Simulation summary

Experiment gives TeO2 (P41212) a volume of 14.66 Å³/atom (diffraction).
Q: What does DFT (LDA) give for paratellurite (TeO₂)?
A: The V/N is 13.7 Å^3/atom.

Experimentally, unstrained SrSiO3 (C2/c) has a volume of 14.87 Å³/atom (293 K, diffraction).
Q: What does DFT-PBEsol give for alpha-SrSiO3 in C2/c (+2.4% uniaxial strain along [010])?
A: The V/N is 15.0 Å^3/atom.

Q: What does hybrid DFT (HSE06) give for MgCdRh8Zn4Ge2 in I4/mmm?
A: The formation energy is -0.66 eV atom⁻¹.

As measured, LuI3 (R-3) has a band gap of 4.2 eV.
Task: estimate the PBEsol+D3(BJ) result for hexagonal LuI₃ in P6₃/m, hexagonal.
Answer: calculated Eg 2.30 eV